Calculations on Rb2CuCl4 (Cmce) with r2SCAN+D4 yield a net magnetization of 0.14 Bohr magnetons per atom. With r2SCANh, we obtain for CoSn-type PbRh an atomic volume of 20.7 A^3/atom. When it is measured, the volume is 20.61 Å³/atom (diffraction).